## ordered Hg₀.₂₅Cd₀.₇₅S₀.₇₅Te₀.₂₅ (space group P3m1), using the HgZn₃S₃Te cell parameters
HSE06 hybrid DFT results
theoretical direct band gap: 0.346 eV

## Ce₂AsCl₂I (space group P4mm), +2% uniaxial deformation along [001]
optB86b-vdW results
theoretical E_g: 0.00 eV

## PtMnO₄ (space group C2/m)
HSE06 hybrid DFT results
magnetization M: 0.50 μB per atom

## ordered Hf₀.₂₅Ti₀.₇₅S₂ (space group C2/m)
DFT (PBEsol) results
enthalpy of formation: -1.30 eV per atom

## Ni₆CoSb (space group P4/mmm)
AM05 results
density of states within about 0.2 eV of the Fermi energy: 1.315 states/eV per atom
spin polarization near the Fermi level: -71.64 %
maximum local spin moment: 1.854 μ_B

## VCaI₄ (space group P2/m)
DFT-LDA results
magnetization M: 0.50 μB per atom

## V2Co4PtGeSi4 (space group I4mm)
MACE-MPA-0 (machine-learned potential) results
min. optical phonon freq. at Γ (imag. as negative): 77.93 cm^-1

## SnAuSb (space group P3m1)
DFT-LDA results
remark: doubtful: it includes the strain energy of another functional's geometry
ΔE relative to P4̄3m: -57.65 meV/atom

## Sc2PtAl4Si2 (space group I4/mmm)
SevenNet-0 (machine-learned potential) results
elastic tensor component C44: 24.16 GPa
ν_H: 0.387
polycrystalline longitudinal sound velocity: 5.463 km s⁻¹
isotropic aggregate V_S: 2.348 km s⁻¹
Debye temperature (elastic): 303.8 K

## InOsHf₂ (space group P4/mmm)
SG4 results
bulk modulus: 137 GPa

## ordered Hf₀.₂₅Zr₀.₇₅Sb₀.₅P₀.₅ (space group P3m1), under biaxial strain of -0.5% in the (101̄0) plane
HSE06 hybrid DFT results
mean atomic volume: 20.7 Å3/atom

## C₈H₂Cl₄O₄ (space group C2/m)
evGW0@r2SCAN results
theoretical E_g: 6.40 eV

## CdPt₆Fe (space group P4/mmm)
rSCAN results
remark: doubtful: it includes the strain energy of another functional's geometry
enthalpy of formation: -0.26 eV per atom

## SnCoCd₂ (space group P6₃/mmc)
SevenNet-l3i5 (machine-learned potential) results
enthalpy of formation: 0.11 eV per atom

## 3R-TaS₂ (space group R3m), under biaxial strain of +0.5% in the (0001) plane
BEEF-vdW results
mean atomic volume: 21.3 Å3/atom
expt.: unstrained TaS2 (Fmm2): volume = 35.06 Å³/atom (diffraction)

## FeCoNi4Zn2C2 (space group I4/mmm)
rMS-RPBEl results
density of states within about 0.2 eV of the Fermi energy: 0.524 states/eV per atom